Calculated properties

Within PBEsol, Ca6AgAuSn4 (space group I4/mmm) (remark: without LO-TO splitting) is found to have an ω_max(Γ) of 210 cm^-1.
Within PBEsol, LiIBr2 (space group P63/mmc) (remark: without LO-TO splitting) is found to have an ω_max(Γ) of 257 cm^-1.
KCl2F (space group P4/mmm) was studied in LDA (remark: without LO-TO splitting), where its ω_max(Γ) equals 461 cm^-1.
Within PBEsol, Ge5Si7 (space group P3m1) (remark: without LO-TO splitting) is found to have an ω_max(Γ) of 482 cm^-1.
SiC (space group Imm2) was studied in r2SCAN (remark: without LO-TO splitting), where its ω_max(Γ) equals 885 cm^-1. When SiC (3C (zinc blende), F-43m) is measured, the highest zone-centre phonon is 797.5 cm⁻¹ (292 K, FTIR reflectance).
Within PET-OMAD-S (machine-learned potential), IrRhCdGa (space group F-43m) (remark: without LO-TO splitting) is found to have an ω_max(Γ) of 214 cm^-1.
FrTl2NbS4 (space group I-42m) (uniaxial [110] strain of -1.6%) was studied in PBEsol (remark: without LO-TO splitting), where its ω_max(Γ) equals 420 cm^-1.
MnNiGa (space group P63/mmc) was studied in PBEsol (remark: without LO-TO splitting), where its ω_max(Γ) equals 297 cm^-1.